Computed values

With PBE+D3(BJ), we obtain for Bi4SSe5 (space group C2/m) a volume of 27.7 Å³ per atom.
Calculations on Ti7C3N4 (space group R3m) with MACE-MPA-0 (machine-learned potential) yield an elastic constant C44 of 207.5 GPa and a Poisson's ratio (Hill average) of 0.215.
With GGA-PBE, we obtain for GaInP2 (space group Cm) (remark: doubtful) a mean electron mass of 0.22 electron masses. When GaInP2 (alloy, F-43m) is measured, the electron mass is 0.092 m_e (film, optically detected cyclotron resonance).
With GGA-PBEsol, we obtain for a substitutional Rh impurity at the Ni site (Rh_Ni) (next to 4 Ni and 8 Ru) in Ni4CoRu3 (space group P2/m) (1/16 substitution) a substitution energy of 0.12 eV.
Calculations on a WTaGe2Si2(010) slab (space group Amm2) (film thickness 7.0 Å) with GGA-PBE yield a work function of 4.25 eV.
Calculations on HfTiV2O8 (space group Cm) with GGA-PBEsol yield an energy of formation of -2.82 eV per atom.
With r2SCAN+D4, we obtain for a sheet of InS (space group C2/m) (2-layer) an ionization potential of 6.02 eV.
With GGA-PBE, we obtain for a sheet of PtPdSe2TeS (remark: doubtful) an electron affinity of 3.97 eV.
With GGA-PBEsol, we obtain for AgAu4 (space group R-3m) (remark: without LO-TO splitting) a top optical phonon of 167 cm⁻¹.
Calculations on a (010) film of InGaAlAs3 (about 10 Å thick ({100} on the underlying tetragonal axes), with Sb for the outermost As) with HSE06@PBE yield an ionization potential of 4.69 eV.
Calculations on ReWS2Te2 (space group Pm) with r2SCAN+rVV10 (remark: doubtful: it includes the strain energy of another functional's geometry) yield an energy of formation of -0.29 eV per atom.
With GGA-PBE, we obtain for a neutral H interstitial defect (H_i) in β-GaN (simulation box of 32 atoms) a largest shift of a host atom of 0.200 Å.
Calculations on VBiP2Br2 (space group Pm) with PBE+D3(BJ) yield a mean spacing of the layers of 5.742 Å.
With LDA, we obtain for a sheet of CdI2-type PtO2 (4-layer) a calculated smallest direct gap of 2.054 eV.
With GGA-PBEsol, we obtain for a Ti2N2O(010) slab (space group Cmc21) (film thickness 9.0 Å) an ionization potential of 4.72 eV.
With vdW-DF-C09, we obtain for a neutral H interstitial in HfZrGe2O8 (space group I-4) (24-atom cell, from the pure elements) (remark: doubtful: it includes the strain energy of another functional's geometry) a defect formation energy of 2.30 eV.